DFT results

| crystal | space group | expt. | theory | remark | highest phonon wavenumber at q = 0 (without LO–TO splitting) [cm⁻¹] |
|---|---|---|---|---|---|
| Bi12 Ge1 O20 | I23, #197 | - | r²SCAN | without LO-TO splitting | 709 |
| Li1 O8 Sc1 Se2 | I$\bar{4}$, #82 | - | r²SCAN | without LO-TO splitting | 840 |
| Sr2PaO4 | Pbam | - | PBEsol+U | without LO-TO splitting | 567 |
| LiNbO3-type magnesium metastannate | - | - | r²SCAN | without LO-TO splitting | 699 |
| scheelite-type barium molybdate(VI) | I4$_1$/a, #88 | highest zone-centre phonon = 892 cm⁻¹ (spontaneous Raman) | r²SCAN | without LO-TO splitting | 905 |
| fergusonite LaNbO4 | C2/c | highest zone-centre phonon = 803 cm⁻¹ (at room temperature, by Raman spectroscopy, on a polycrystal) | r²SCAN | without LO-TO splitting | 801 |
| Ca3 Mg1 O4 | Cmmm, #65 | - | r²SCAN | without LO-TO splitting | 536 |
| CaAl2O4 | P21 | - | r²SCAN | without LO-TO splitting | 895 |
| Al1 Ga2 In1 O6 | Cm, #8 | - | r²SCAN | without LO-TO splitting | 749 |
| α-gadolinium disilicate | - | - | r²SCAN | without LO-TO splitting | 1026 |
| Sr2La2O5 | R-3m | - | r²SCAN | without LO-TO splitting | 481 |
| Cr1 Dy3 O6 | R$\bar{3}$, #148 | - | r²SCAN | without LO-TO splitting | 637 |